| Crystal | Space group | Case | Functional | Result | observed |
|---|---|---|---|---|---|
| K3La(O2)3 | P6_3/mmc | treated as non-magnetic | DFT-r2SCAN | formation energy per atom -1.5 eV per atom | - |
| SnV2O5 | Pmmn | - | constrained RPA (on PBEsol's bands without spin) | partially screened Coulomb interaction U of the frontier d bands (cRPA) 1.8 eV; correlation strength U/W of the frontier d bands from constrained RPA 1.52; ratio (cost of electron transfer between two ions)/(orbital broadening by hopping) 1.66 | - |
| NiAs-type ScTe | P63/mmc | - | DFT-r2SCAN | formation energy per atom -1.3 eV per atom | - |
| silver gallium selenide (AgGaSe2) | R-3m | - | DFT-PBE | volume per atom 21 A^3/atom | AgGaSe2 (I-42d): volume 24.42 Å³/atom (diffraction) |